Computed values

Within r2SCAN+D4, carbon diselenide (CSe2) [P4_2/mnm] (remark: doubtful) is found to have a hole effective mass (harmonic mean over directions) of 1.249 m_0. TiV2Mn [Fm-3m] (in the unit cell of TiV2Mo) was studied in r2SCAN+SOC (remark: doubtful: the run may have ended in a false, metastable or unconverged electronic or spin state), where its mean density of states in a window of roughly ±0.2 eV centred on EF equals 1.459 states/eV per atom, its maximum site-projected spin moment equals 0.750 μB and its largest orbital moment magnitude on any atom equals 0.011 μB. Within DFT (r2SCAN), Ba3MnBi2O9 [P-3m1] is found to have a mean density of states in a window of roughly ±0.4 eV centred on EF of 0.089 states/eV per atom, a spin polarization near the Fermi level of 7.57 % and a maximum site-projected spin moment of 2.893 μB. Cs4Mg2Cd2BiSb3 [Fmm2] (pressure: 1.5 GPa) was studied in TASK, where its hole effective mass (harmonic mean over directions) equals 0.436 m_0. ordered CdS0.5Se0.5 [R-3m] (+3% [1-100]/[11-20] shear strain) was studied in HSE12s, where its theoretical direct gap Eg,dir equals 0.837 eV. NbSb [P2_13] was studied in DFT-PBEsol, where its atomic volume equals 19.6 Å3/atom. YB6 [Pm-3m] (+2% biaxial strain in the (110) plane, other dimensions held) was studied in hybrid DFT (HSE06), where its theoretical energy band gap equals 0.00 eV. PdNi2 [P-3m1] (+1.5% isotropic strain within the (0001) plane) was studied in MEAM (force field), where its strain energy Es equals 5.789 meV per atom and its mean biaxial stress (tension positive) equals 4.737 GPa. KIBr [Cm] was studied in HISS (remark: doubtful), where its hole effective mass (harmonic mean over directions) equals 0.275 m_0. Ta [Fm-3m] was studied in rMS-RPBEl, where its mean density of states in a window of roughly ±0.2 eV centred on EF equals 1.190 states/eV per atom, its average vF equals 5.764 10⁵ m/s and its total energy with respect to the Cccm structure equals 152.4 meV per atom. Within DFT (r2SCAN), LaGa2 [P6/mmm] (-3.6% biaxial strain in (11-20), no Poisson relaxation) (remark: without LO-TO splitting) is found to have an ω_max(Γ) of 275 cm⁻¹. Within LDA (VWN), TiNbAl6 [Cmme] (pressure: 6 GPa) is found to have a mean density of states in a window of roughly ±0.4 eV centred on EF of 0.306 states/eV per atom. ordered Zr0.25Ti0.75O2 [Pm] (uniaxially strained by -1.2% along [010]) was studied in PET-MAD-S 1.6 (machine-learned potential), where its strain energy Es equals 1.809 meV per atom and its stress along the uniaxial loading direction (positive for tension) equals -4.029 GPa. Ag3P11 [Cm] (-2% isotropic strain within the (100) plane) was studied in r2SCANh, where its theoretical energy band gap equals 1.37 eV. VRh8 [I4/mmm] was studied in DFT (LDA), where its mean density of states in a window of roughly ±0.2 eV centred on EF equals 1.111 states/eV per atom. Within vdW-DF, Ti2Zr2O [P4/mmm] (+1.6% isotropic strain within the (110) plane) is found to have a mean density of states in a window of roughly ±0.2 eV centred on EF of 1.102 states/eV per atom. Within DFT-PBEsol, magnesium telluride (MgTe) [Fm-3m] (uniaxially strained by +1% along [001]) is found to have an E_onset (α = 10 μm⁻¹) of 2.442 eV, a reflectance (589 nm) of 33.62 %, a refractive index n (λ = 589 nm) of 3.759, an extinction coefficient k at 589 nm of 0.015, a refractive index n (λ = 193 nm) of 1.140 and an extinction coefficient k at 193 nm of 2.696. face-centered cubic gold (+1.5% isotropic strain within the (111) plane) was studied in DFT-PBEsol, where its atomic volume equals 17.5 Å3/atom. In the lab, unstrained Au (Fm-3m) shows a volume of 16.88 Å³/atom (293 K, diffraction). Within DFT-PBEsol, ZrNiCuSi2 [I-4m2] is found to have a B0 of 174 GPa. anti-CdI2-type dititanium monoxide was studied in TM, where its theoretical energy band gap equals 0.00 eV. Ba2WCuO6 [I4/mmm] was studied in DFT (r2SCAN), where its total magnetic moment per atom equals 0.10 μ_B/atom. Within mTASK, ZnHfO3 [R-3] (remark: doubtful) is found to have an electron band mass of 1.68 m_0. Within LDA (VWN), neptunium monotelluride (NpTe) [Fm-3m] is found to have a theoretical energy band gap of 0.00 eV. Within PET-OMat-S (machine-learned potential), Cu4InSn2Sb [Pmm2] is found to have an atomic volume of 18.7 Å3/atom. Within DFT (LDA), SnSSe [P6_3mc] (+2% isotropic strain within the (0001) plane) is found to have a strain energy Es of 7.819 meV per atom and a mean biaxial stress (tension positive) of 2.607 GPa. Mg2TeSO8 [P-4m2] was studied in hybrid DFT (HSE06) (remark: doubtful), where its hole effective mass (harmonic mean over directions) equals 3.466 m_0. Within HSE06+D3, β-O [R-3m] (+2% biaxial strain in the (0001) plane, other dimensions held) is found to have a maximum site-projected spin moment of 0.831 μB, a strain energy Es of -1.241 meV per atom and a mean biaxial stress (tension positive) of 0.153 GPa. Within DFT (r2SCAN), Ru2Co3Si10 [R-3m] (pressure: 10 GPa) is found to have an atomic volume of 12.8 Å3/atom. Within HSE06+D3(BJ), C4H5N3S [P-1] is found to have a theoretical direct gap Eg,dir of 5.050 eV. Within DFT-PBEsol, K2LiAgBr2Cl2 [Pmm2] is found to have an electron band mass of 0.38 m_0. Within BEEF-vdW, CuHg2GaS4 [Aem2] is found to have a theoretical energy band gap of 0.00 eV. nickel(II) molybdate (NiMoO4) [Cmcm] (two-up, two-down spin sequence) was studied in hybrid DFT (HSE06), where its total magnetic moment per atom equals 0.00 μ_B/atom.